Calculated properties

Formula & Space group & Case & Theory & Remark & Result & measured \\
\hline
SrAs$_{2}$O$_{6}$ & P$\bar{3}$1m & - & r2SCAN+rVV10 & - & electron effective mass for density of states calculations 0.47 m_0; hole DOS mass 16.70 m_0; minimum interband spacing to the next-higher band over near-edge electron states 1.65 eV; m*$_{e}$ along the lightest axis 0.43 m_0; electron effective mass in the heaviest direction 0.62 m_0; absolute CBM offset between spin channels 0.00 eV & - \\
Zr2Si & I4/mcm & - & the RPA on formation and cohesion (on r2SCAN's orbitals) & from hcp Zr & random-phase-approximation (RPA) formation energy -0.80 eV atom⁻¹ & formation enthalpy = -0.724 eV/atom (298 K) \\
La$_{2}$CaSb$_{2}$ & I4/mmm & (001) surface & r2SCAN & - & ΔE$_{ads}$ of undissociated H$_{2}$O at the r²SCAN level -0.71 eV & - \\
Zn$_{2}$CdS$_{3}$ & Cc & - & HSE06 & - & calculated minimum direct band gap 2.87 eV & - \\
Sc4ZrN5 & I4/m & - & r2SCAN & - & magnetic moment per atom 0.00 μ_B/atom & - \\
AlGa$_{2}$N$_{3}$ & Imm2 & (010) surface & r2SCAN+rVV10 & - & surface energy γ 2.26 J/m^2 & - \\
WCr$_{7}$Cs$_{24}$O$_{28}$ & P1 & - & HSE06 & - & calculated E$_{g}$ 2.35 eV & - \\
gupeiite (triiron silicide) & - & (331) surface & r2SCAN & - & work function Φ 4.34 eV & - \\
Ir$_{2}$La$_{4}$Cl & R$\bar{3}$m & (0001) surface & r2SCAN+D4 & - & ΔE_N* (functional used in this run) -1.14 eV & - \\
Pt$_{6}$MnW & P4/mmm & neutral point defect V$_{\mathrm{Pt}}$, Pt-rich & r2SCAN & - & formation energy E$_{f}$ 0.85 eV & - \\
Co$_{3}$Ca$_{2}$O$_{8}$ & C2/m & - & PBEsol & - & ρ 4.50 g/cc; energy relative to competing phases -6 meV per atom & - \\
arsenic(III) selenide (As$_{2}$Se$_{3}$) & P2$_{1}$/c & (010) surface & band alignment (HSE06, as a correction to r2SCAN+rVV10) & - & height of the HSE06 conduction band edge above the water reduction level at pH 7 0.28 eV; depth of the valence band edge below the water oxidation level at pH 7 with the HSE06 hybrid functional 0.18 eV; HSE06 limiting driving force for water splitting at pH 7 on the most stable surface 0.18 eV & - \\
LaMg6Zn4 & P-6m2 & (11-20) surface & r2SCAN & - & surface energy γ 0.92 J/m^2 & - \\
Ce4Ni3Pt & Pmm2 & - & r2SCAN & the magnetic order is undecided & magnetic moment per atom 0.52 μ_B/atom & - \\
Ti$_{4}$C$_{2}$O & C2/m & (100) surface & the study of adsorption in HSE06+D4 (starting from r2SCAN's structures) & - & ΔE$_{ads}$ of H (HSE06-D4) -1.64 eV & - \\
TiGa$_{4}$O$_{8}$ & C2/m & (010) surface, against: SiC & r2SCAN & - & semilocal IP 7.22 eV; χ (semilocal DFT) 4.22 eV & - \\
BiInS3 & P21/m & - & r2SCAN+rVV10 & - & G-modulus 22 GPa; modulus of elasticity in tension 56 GPa & - \\
Y4Pt3 & I-43d & - & r2SCAN & - & ρ 9.44 g/cc; energy relative to competing phases 41 meV per atom; crystal binding energy relative to isolated atoms 5.95 eV atom⁻¹; density of states at the Fermi level 0.41 per eV per atom & - \\
α-barium aluminum pentafluoride & - & - & r2SCAN & - & V/N 13.4 Å³/atom & volume = 13.55 Å³/atom (diffraction) \\
Sc$_{4}$Sb$_{3}$S & Cmmm & - & r2SCAN+rVV10 & - & elongation of the Wulff shape 1.1; ECS flatness 1; proportion of the equilibrium particle surface occupied by the dominant facet type 69 %; Wulff-averaged surface energy 0.67 J/m^2; nanoparticle formation energy (size 5 nm) -1.187 eV atom⁻¹; sphericity of the Wulff shape 0.81 & - \\
YGdO$_{2}$ & P6$_{3}$/mmc & point defect S$_{\mathrm{i}}$ & r2SCAN & - & binding energy of an extra sulfur atom to the host lattice 1.64 eV; lattice volume expansion due to a single sulfur interstitial 10.0 Å³; S-induced change in net cell magnetic moment (one atom added) 0.69 Bohr magnetons & - \\
CaGa5 & P6/mmm & - & r2SCAN+rVV10 & - & enthalpy of formation -0.18 eV atom⁻¹ & - \\
Pd$_{5}$CaGe$_{2}$ & Immm & (121) surface & r2SCAN & - & surface energy γ 1.17 J/m^2 & - \\
LuPd2Ge & Pnma & - & r2SCAN & - & magnetic moment per atom 0.00 μ_B/atom & - \\